DFT results

La2AgAuO6 (Pm) by r²SCAN → static dielectric constant 14.2
AlZn2SbSO5 (P1) by r²SCAN → static dielectric constant 14.9
CaSc2ZrO6 (R3), at 2.5 GPa by r2SCAN+D3(BJ) → static dielectric constant 16.4
Cs2TeO4 (I4/mmm) by PBEsol (remark: doubtful: it relaxed to a cell whose proportions differ from the given one's by over 8%) → static dielectric constant 19.8
SnS2 (tin(IV) sulfide) (Fd-3m), +1.8% shear deformation between [001] and [110] by PBEsol (remark: doubtful) → static dielectric constant 13.7; vs experimental value: unstrained SnS2 (P-3m1): static permittivity = 6.2 (along c)
LuTaO4 (lutetium tantalate) (I41/a) by PBEsol → static dielectric constant 27.4; vs experimental value: LuTaO4 (M'-type fergusonite, P2/a, P2/c): static permittivity = 16.2 (ceramic, 300 K, infrared reflectivity fit)
Ba2AlTaO6 (Fm-3m) by PBEsol → static dielectric constant 22.9
BaPbWO6 (P312) by r²SCAN → static dielectric constant 25.8
CdP2 (cadmium diphosphide) (Pna21), [010] axis strained uniaxially by -1% by PBEsol → static dielectric constant 11.6
Cs2NaNbSe4 (I-42m) by PBEsol → static dielectric constant 8.4
ScYTl2Te3S (Pm) by r²SCAN (remark: doubtful) → static dielectric constant 24.0
CuAlSe2 (P42/m) by PBEsol → static dielectric constant 7.3; vs experimental value: CuAlSe2 (I-42d): static permittivity = 8.28 (in the basal plane, polarised infrared reflectivity)